Computed values

[DFT (PBE)] manganese(II) oxide (P4_2/mmc) (remark: not the ground state): density ρ = 5.039 g/cm3, mean nearest-neighbor separation = 1.980 Å, a = 3.024 Å, length of lattice vector c = 5.112 Å, mean distance d_avg of the 4 nearest atoms from the Mn site = 1.980 Å; vs expt.: MnO (Fm-3m): density 5.43 g/cm³ (293 K)
[DFT (PBE)] B1 cadmium telluride: density ρ = 6.918 g/cm3, mean nearest-neighbor separation = 3.065 Å, a = 6.131 Å, mean distance d_avg of the 6 nearest atoms from the Cd site = 3.065 Å; vs expt.: CdTe (sphalerite, F-43m): density 5.8569 g/cm³ (298 K, X-ray density)
[DFT (PBE)] L12 HfIr3: density ρ = 20.14 g/cm3, mean nearest-neighbor separation = 2.803 Å, a = 3.964 Å, mean distance d_avg of the 12 nearest atoms from the Hf site = 2.803 Å; vs expt.: a = 3.933 Å
[DFT (PBE)] InGaAlP3 (P3m1), P3m1 configuration, 17% heteroatomic pairs: density ρ = 3.722 g/cm3, mean nearest-neighbor separation = 2.414 Å, a = 3.997 Å, length of lattice vector c = 39.28 Å
[DFT (PBEsol)] FeCoPdRu (Pmmm): density ρ = 10.83 g/cm3, mean nearest-neighbor separation = 2.573 Å, a = 3.559 Å, lattice parameter b = 3.716 Å, length of lattice vector c = 3.736 Å, mean distance d_avg of the 12 nearest atoms from the Ru site = 2.596 Å
[DFT (PBEsol)] LaYGa2O6 (I-42m): density ρ = 6.836 g/cm3, mean nearest-neighbor separation = 2.043 Å, a = 5.389 Å, length of lattice vector c = 7.749 Å, mean distance d_avg of the 6 nearest atoms from the Ga site = 1.961 Å
[r²SCAN+D3(BJ)] magnesium silicon nitride (P-6m2): density ρ = 2.617 g/cm3, mean nearest-neighbor separation = 1.848 Å, a = 3.201 Å, length of lattice vector c = 5.749 Å, mean distance d_avg of the 3 nearest atoms from the Mg site = 1.848 Å; vs expt.: MgSiN2 (Pna21): density 3.14 g/cm³ (ceramic, 300 K)
[rev-vdW-DF2] tetradymite-type Bi2SeTe2 (R-3m): density ρ = 7.627 g/cm3, mean nearest-neighbor separation = 3.076 Å, a = 4.329 Å, length of lattice vector c = 30.27 Å, mean distance d_avg of the 6 nearest atoms from the Bi site = 3.088 Å; vs expt.: density 8.08 g/cm³ (kawazulite, calculated from X-ray cell), a = 4.298 Å (tetradymite type)